AsPd5Tl [P4/mmm], +2% uniaxial strain along [100] / PET-OMat-S (machine-learned potential) / V/N 17.0 Å³ per atom
Cd3O8Sn3Zn2 [P4mm], at 1 GPa / vdW-DF-cx / V/N 14.7 Å³ per atom
ZrO2 [C2/m] / r²SCAN / V/N 14.9 Å³ per atom [measured: ZrO2 (P21/c): volume 11.74 Å³/atom (diffraction)]
zinc-blende BiGa / PBE+D3(BJ) / V/N 32.0 Å³ per atom
AlB2N3 [P63mc], -0.5% biaxial strain in the (0001) plane / GGA-PBEsol / V/N 7.3 Å³ per atom
GeLi4O6Si [Cm] / rigid-ion Morse (force field) / V/N 10.5 Å³ per atom
C2GeSnTi2 [P3m1] / GGA-PBE / V/N 17.0 Å³ per atom
CTeZn3 [P3m1] / MACE-MPA-0 (machine-learned potential) / V/N 17.5 Å³ per atom
B4Ru [Pnnm] / WC / V/N 8.2 Å³ per atom
Al4MgO8Zn [F-43m], -1% uniaxial strain along [001] / GGA-PBE / V/N 9.7 Å³ per atom
In4PAsSb2 [Ama2] / MACE-MPA-0 (machine-learned potential) / V/N 31.8 Å³ per atom
HfO4Zr [I-4m2] / MACE-MPA-0+D3(BJ) (machine-learned potential) / V/N 14.4 Å³ per atom
Mo2Cr2CN3 [P-3m1] / MACE-MPA-0 (machine-learned potential) / V/N 9.3 Å³ per atom
Sr2TiNbO6 [P4/mmm] / MACE-MPA-0 (machine-learned potential) / V/N 13.0 Å³ per atom
Mg2CdZnO4 [Pm] / SevenNet-l3i5 (machine-learned potential) / V/N 13.4 Å³ per atom
Pb2STe [R3m] / GGA-PBE / V/N 41.2 Å³ per atom
Au3Cu2Pd2Si3 [P2/m] / MACE-MPA-0 (machine-learned potential) / V/N 15.8 Å³ per atom
CsO12Os4Rb [I-4m2] / SevenNet-0 (machine-learned potential) (remark: doubtful) / V/N 15.0 Å³ per atom
La2O5Re [I4/m] / GGA-PBEsol / V/N 14.7 Å³ per atom
BiSbSeTe2 [Cm], -1% biaxial strain in the (001) plane / PET-MAD-S 1.6+D3(BJ) (machine-learned potential) / V/N 31.5 Å³ per atom
rock-salt ClNa / r2SCAN+D3(BJ) / V/N 21.4 Å³ per atom [measured: volume 21.99 Å³/atom (293 K, diffraction)]
Hf2SSe3 [P3m1], +2.4% uniaxial strain along [11-20] / PET-OMat-S+D3(BJ) (machine-learned potential) / V/N 23.9 Å³ per atom
CdS [P6_3/mmc] / r2SCAN+rVV10 / V/N 20.4 Å³ per atom [measured: CdS (F-43m): volume 24.81 Å³/atom (diffraction)]
B2 PdZr / DFT-LDA / V/N 17.6 Å³ per atom
SiTi [Fm-3m] / PET-MAD-S 1.6 (machine-learned potential) / V/N 16.2 Å³ per atom
NiPt [R-3m] / GGA-PBEsol / V/N 13.0 Å³ per atom
Mg5S4Te [I-4m2] / PET-OMat-S (machine-learned potential) / V/N 25.1 Å³ per atom
delafossite CuO2Sc [R-3m], at 6 GPa / rigid-ion Morse (force field) / V/N 12.2 Å³ per atom [measured: CuO2Sc (R-3m) at ambient pressure: volume 12.75 Å³/atom (diffraction)]
CsCl-type RhY / DFT-LDA / V/N 18.8 Å³ per atom [measured: volume 19.77 Å³/atom (diffraction)]
Cl6TeTl2 [Fm-3m] / DFT-LDA / V/N 25.7 Å³ per atom [measured: volume 28.68 Å³/atom (diffraction)]
CoNi [P4/mmm], -0.75% biaxial strain in the (001) plane / MACE-MPA-0 (machine-learned potential) / V/N 10.8 Å³ per atom
CuAuO2 [R-3m], at 6 GPa / r²SCAN / V/N 11.3 Å³ per atom